{"formula": "Al₃P₂As", "sg": "P3m1", "case": "under biaxial strain of +2.25% in the (101̄0) plane", "xc": "r²SCAN", "calculated band gap [eV]": 1.4}
{"formula": "Sn3Ge2Si", "sg": "Imm2", "xc": "GGA-PBE", "remark": "doubtful: it includes the strain energy of another functional's geometry", "E_form [eV per atom]": 0.1}
{"formula": "Hf₆CoNi₃Si₆", "sg": "Cm", "case": "(001) biaxial strain, ε_∥ = +1.5%, ε_⊥ = 0", "xc": "GGA-PBEsol", "density of states within about 0.4 eV of the Fermi energy [states/eV per atom]": 0.536, "mean in-plane stress σ_∥ (positive = tensile) [GPa]": 5.986}
{"formula": "ordered Hf₀.₅Zr₀.₅O₂", "sg": "P4̄m2", "xc": "vdW-DF", "calculated E_g (direct) [eV]": 4.419}
{"formula": "SrBi₂O₄", "case": "sheet, biaxially strained in plane by +0.75%", "xc": "GGA-PBE", "harmonic mean of the directional hole effective masses [m0]": 2.761, "energy difference ΔE with respect to the unstrained lattice [meV per atom]": 0.277, "mean in-plane stress (σ_xx + σ_yy)/2 (negative in compression) [N/m]": 0.537}
{"formula": "Sc₂AlBN₄", "sg": "Pm", "xc": "GGA-PBE", "remark": "doubtful: the gap is so narrow that the bands may be inverted", "harmonic mean of the directional hole effective masses [m0]": 1.938}
{"formula": "La₂YAlO₆", "sg": "P3m1", "xc": "GGA-PBE", "harmonic mean of the directional hole effective masses [m0]": 4.308}
{"formula": "ordered Sn₀.₅Ge₀.₅", "sg": "F4̄3m", "xc": "WC", "density of states within about 0.2 eV of the Fermi energy [states/eV per atom]": 0.071}
{"formula": "NaBiSe2", "sg": "R-3m", "xc": "GGA-PBEsol", "calculated E_g (direct) [eV]": 1.192}
{"formula": "Cu3AsS4", "sg": "Pmn21", "xc": "r²SCAN", "E_form [eV per atom]": -0.3, "experiment": "formation enthalpy -172.2 kJ/mol (powder, 298 K, EMF)"}
{"formula": "elpasolite Cs₂KYF₆", "xc": "LDA", "volume per atom [Å³/atom]": 19, "experiment": "volume 21.06 Å³/atom (diffraction)"}
{"formula": "AgCu2Co", "sg": "P-6m2", "xc": "PET-OMat-S (machine-learned potential)", "E_form [eV per atom]": 0.2}
{"formula": "Ge₂SiCN₄O₂", "sg": "P1", "xc": "GGA-PBEsol", "volume per atom [Å³/atom]": 11}
{"formula": "CaPbZr₂O₆", "sg": "P4/mmm", "xc": "GGA-PBEsol", "volume per atom [Å³/atom]": 14}
{"formula": "RbCrSe2O8", "sg": "P-3m1", "xc": "r²SCAN", "magnetic moment per atom [μB per atom]": 0.0}
{"formula": "lithium niobate-type TiFeO₃", "case": "under 5 GPa pressure", "xc": "GGA-PBEsol", "largest atomic spin magnetic moment [μ_B]": 3.361, "experiment": "TiFeO3 (R-3) at ambient pressure: ordered moment 4 μB (for Fe, approximate, neutron diffraction)"}